Simulation summary

[GGA-PBEsol] Ca3MnReSe7 [I4mm]: magnetic moment = 0.3 μB/atom
[GGA-PBEsol] TaAs [I41md, tetragonal]: bulk modulus = 191 GPa
[HSE06@PBE] Zr2Hf2S3Se5 [P3m1, trigonal], (0001)-plane biaxial strain: +3%, cell clamped out of plane: theoretical band gap = 1.4 eV
[PET-MAD-S 1.6 (machine-learned potential)] AlGaAsSb [R3m, rhombohedral], at 3 gigapascals: lowest optical phonon at the zone centre (negative if imaginary) = 55.63 cm⁻¹
[GGA-PBE] BiSBr, sheet, biaxial in-plane strain ε = +0.75%: energy relative to the unstrained cell = 0.793 meV/atom, mean in-plane stress, positive in tension = 0.430 N/m
[PET-OMat-S (machine-learned potential)] NiZnSb [F-43m]: lowest optical phonon at the zone centre (negative if imaginary) = 139.9 cm⁻¹
[GGA-PBE] RuWO4 [Cmmm, orthorhombic], under biaxial strain of -3% in the (010) plane: volume = 11 Å³/atom
[GGA-PBE] NbWC2 [Pmm2]: theoretical band gap = 0.0 eV
[GGA-PBEsol] BeZrSi [P63/mmc, hexagonal], under biaxial strain of -1% in the (11-20) plane: strain normal to the (11-20) plane = 0.451 %
[r²SCAN+rVV10] C14 Al2Hf, (0001)-plane biaxial strain: +1.6%, cell clamped out of plane: density of states within about 0.4 eV of the Fermi level = 0.332 states/eV per atom
[HSE06] AlIn2N3 [P63mc, hexagonal]: theoretical smallest direct gap = 1.400 eV
[GGA-PBE] AlInAsSb [Pmm2, orthorhombic], constrained to the InAlPSb lattice: theoretical smallest direct gap = 0.231 eV
[LAK] TaBiPb2O6 [Amm2, orthorhombic]: theoretical band gap = 1.8 eV
[PBE+U] V2PO5 [C2/c, monoclinic]: volume = 12 Å³/atom
[SevenNet-0 (machine-learned potential)] PtNiPd2Ge4 [Pm, monoclinic], under biaxial strain of -2.4% in the (001) plane: volume = 16 Å³/atom
[GGA-PBE] Mn2CaO4 [C2/c, monoclinic]: hole mass (harmonic mean over directions) = 1.874 m_e, largest spin moment on one atom = 3.484 μB [experiment: Mn2CaO4 (orthorhombic, Pbcm): ordered moment = 3.6 μB (for Mn, 4.2 K)]
[PBE+U] Cr2Mo2SrO9 [I4/mmm, tetragonal]: volume = 14 Å³/atom
[r²SCAN+rVV10] YIn4N5 [Immm]: hole mass (harmonic mean over directions) = 0.535 m_e
[r²SCAN+D3(BJ)] romarchite (SnO), under biaxial strain of +2.4% in the (001) plane: lattice constant a = 3.891 Å, lattice constant c = 4.688 Å, density = 6.302 g/cm³, mean distance to the nearest neighbour = 2.245 Å, shortest distance from Sn to its first shell of neighbours = 2.245 Å, longest distance from Sn to its first shell of neighbours = 2.245 Å [experiment: unstrained SnO (tetragonal, P4/nmm): a = 3.802, c = 4.836 Å; unstrained SnO (tetragonal, PbO (red) type, P4/nmm): density = 6.25 g/cm³]
[r²SCAN] AlW [P4/mmm, tetragonal]: density of states within about 0.2 eV of the Fermi level = 0.509 states/eV per atom, mean Fermi velocity = 8.053 10⁵ m/s
[optB88-vdW] CdI2-type HfSe2, under biaxial strain of +1.6% in the (0001) plane: lowest optical phonon at the zone centre (negative if imaginary) = 87.71 cm⁻¹
[GGA-PBEsol] cubic CdS [F-43m, cubic]: volume = 25 Å³/atom [experiment: volume = 24.81 Å³/atom (diffraction)]
[GGA-PBE] Bi8AuPd [C222, orthorhombic], under uniaxial strain of -0.75% in the [010] direction: density of states within about 0.2 eV of the Fermi level = 0.558 states/eV per atom
[SCAN] BiMnSbTe4, sheet: largest spin moment on one atom = 4.257 μB